At the revPBE+D3(BJ) level, InB2P2As (space group P3m1) shows a near-Fermi-level density of states (DOS, window half-width ≈ 0.2 eV) of 0.252 states/eV per atom. According to DFT-PBE, V3Sn (space group Pm-3n) (at the lattice parameters of V3Ge) has a calculated band gap Eg of 0.0 eV. In experiments on unstrained V3Sn (Pm-3n), the band gap is 0 eV (a metal, no gap). According to DFT-PBEsol, rhombohedral lanthanum aluminum oxide (space group R-3c) (remark: doubtful: the differences between the cells may be largely numerical noise or rounding) has a lowest zone-center optical phonon frequency (negative if imaginary) of 25.28 cm^-1. According to DFT-PBEsol, ScNi (space group Pm-3m) (external pressure of 8 GPa) has an a of 3.063 Å, a theoretical density of 5.987 g cm⁻³, an average distance from each atom to its closest neighbor of 2.653 Å, a distance from nickel to the closest atom in its first coordination shell of 2.653 Å, a maximum first-shell Ni–neighbour separation r_max of 2.653 Å and a relative volume variation of -5.737 %. Experiment gives ScNi (CsCl type, Pm-3m) at ambient pressure a = 3.171 Å. According to DFT (r2SCAN), KSe3Br (space group R3m) (remark: doubtful) has an average electron effective mass of 5.88 m0. According to DFT-PBEsol, MgZnO2 (space group P3m1) ((0001) biaxial strain, ε = -1%) has an a of 3.233 Å, a unit-cell parameter c of 5.182 Å, a theoretical density of 4.309 g cm⁻³, an average distance from each atom to its closest neighbor of 1.964 Å, a distance from zinc to the closest atom in its first coordination shell of 1.973 Å and a maximum first-shell Zn–neighbour separation r_max of 1.974 Å. According to DFT (r2SCAN), rock-salt tin antimonide has a room-temperature resistivity of 11 uOhm cm. Experimentally, SnSb (alloy, R-3m) has a resistivity of 28 μΩ cm (295 K, four-probe). According to DFT-PBEsol, GaAl2AsSb2 (space group I-4m2) has a harmonic average of the effective mass of holes over crystal directions of 0.110 m0, an isotropic shear modulus μ (Hill approximation) of 32.50 GPa, a polycrystalline Young's modulus (Hill) of 82.26 GPa, an elastic modulus C11 of 108.8 GPa and an elastic modulus C12 of 24.44 GPa.